First-principles data

r2SCAN gives Pd4GeSi [P-6] (-0.75% biaxial strain in the (0001) plane) a theoretical energy band gap of 0.0 eV.
Measurements on CoFe (wairauite, Pm-3m) find a density of 8.23 g/cm³ (calculated from X-ray cell). PBEsol predicts that CoFe [R-3m] has a density of 8.744 g cm⁻³, an average nearest-neighbour interatomic distance of 2.477 Å, a unit cell dimension a of 2.501 Å, a unit-cell edge length c of 12.08 Å and a minimum Co–neighbor distance d_min of 2.477 Å.
PBE gives BaNCOCl [P2_1/m] (remark: doubtful) an orientationally averaged effective hole mass (harmonic average) of 1.787 m₀.
PBEsol predicts that Sc2O2S [P63/mmc] has a lowest Γ-point phonon frequency excluding acoustic modes (imaginary reported as negative) of 100.4 1/cm, an ε_∞ (isotropic average) of 6.469, a polarization-averaged long-wavelength refractive index of 2.543 and a Δn (n_e − n_o) of -0.020.
PBE+D3(BJ) predicts that NaGaS2 [P-6m2] (on the lattice of InGaS2) has a density of states N(E) averaged over approximately E_F ± 0.2 eV of 0.640 states/eV per atom.
PBE+rVV10L predicts that ZrSnSe4 [I-4] has a theoretical energy band gap of 0.9 eV.
PBE gives TiPtS4 [P2/m] (remark: doubtful: the gap is so narrow that the bands may be inverted) an average electron effective mass of 0.41 m₀.
PBE gives HfTiVN3 [P3m1] (+0.8% biaxial strain in the (11-20) plane) (remark: doubtful) a density of states N(E) averaged over approximately E_F ± 0.2 eV of 0.522 states/eV per atom, a strain energy E_s of 2.052 meV per atom and a ⟨σ_∥⟩ (tension positive) of 4.119 GPa.
PBEsol predicts that silver chromium disulfide (AgCrS2) [R-3m] has an average electron effective mass of 0.53 m₀.
Experimentally, Ga2AlN3 (alloy, P63mc) has a band gap of 4.09 eV (film, photoluminescence peak). PBEsol gives Ga2AlN3 [P3m1] (P3m1 order with 17% unlike pairs) a theoretical minimum direct band gap of 2.341 eV.
GFN1-xTB (tight binding) predicts that Ga5P3As2 [R3m] has a volume per atom of 23 Å3/atom.
LDA (VWN)+SOC gives SnCdSe2 [P4/mmm] a density of states N(E) averaged over approximately E_F ± 0.2 eV of 0.203 states/eV per atom and an average Fermi velocity of 7.193 10⁵ m/s.
revPBE+D3(BJ) gives HP3-silicon disulfide (+1.6% biaxial strain in the (001) plane, other dimensions held) (remark: doubtful: it relaxed to a cell whose proportions differ from the given one's by over 8%) a lowest Γ-point phonon frequency excluding acoustic modes (imaginary reported as negative) of 137.3 1/cm.
When SnO2 (P42/mnm) is measured, the volume is 11.97 Å³/atom (diffraction). PBEsol predicts that tin dioxide (SnO2) [P6_422] has a volume per atom of 23 Å3/atom.
Experimentally, AlAs (F-43m) has a volume of 22.67 Å³/atom (diffraction). GFN1-xTB (tight binding) gives wurtzite aluminum arsenide [P6_3mc] a volume per atom of 22 Å3/atom.
Experiment gives PbS0.5Se0.5 (alloy, Fm-3m) a band gap of 0.33 eV (300 K). HSE06@PBE gives Pb2SSe [R-3m] a theoretical energy band gap of 0.7 eV.
HSE06 gives Ca2SnTiO6 [P4/mmm] a theoretical minimum direct band gap of 3.963 eV.
WC gives CoGa2 [P4/mmm] (on the lattice of AgGa2) a density of states N(E) averaged over approximately E_F ± 0.2 eV of 0.691 states/eV per atom, an average Fermi velocity of 4.192 10⁵ m/s, a DOS spin polarization near E_F of 19.45 % and a largest single-site spin moment (m_max) of 0.462 Bohr magnetons.
GFN1-xTB (tight binding) predicts that SnSi3C2Ge2 [P3m1] has a density of states N(E) averaged over approximately E_F ± 0.2 eV of 0.129 states/eV per atom, a G_VRH of 38.67 GPa, an E_Hill of 102.6 GPa, a single-crystal elastic constant C11 of 145.3 GPa, a single-crystal elastic constant C12 of 75.80 GPa and a single-crystal elastic constant C13 of 62.52 GPa.
PBEsol gives Cd2MnZnS4 [Cm] a magnetic moment per atom of 0.6 μB/atom.
MACE-MPA-0 (machine-learned potential) gives Li6PtPb2 [P-62m] a lowest Γ-point phonon frequency excluding acoustic modes (imaginary reported as negative) of 13.67 1/cm.
PBE predicts that TiNbAl6 [P4/mmm] has a volume per atom of 16 Å3/atom.
HSE03 gives CaZnO2 [P-6m2] a theoretical energy band gap of 2.0 eV.
r2SCAN predicts that TiWO5 [Pm] (-1% biaxial strain in the (001) plane) has an average electron effective mass of 0.71 m₀.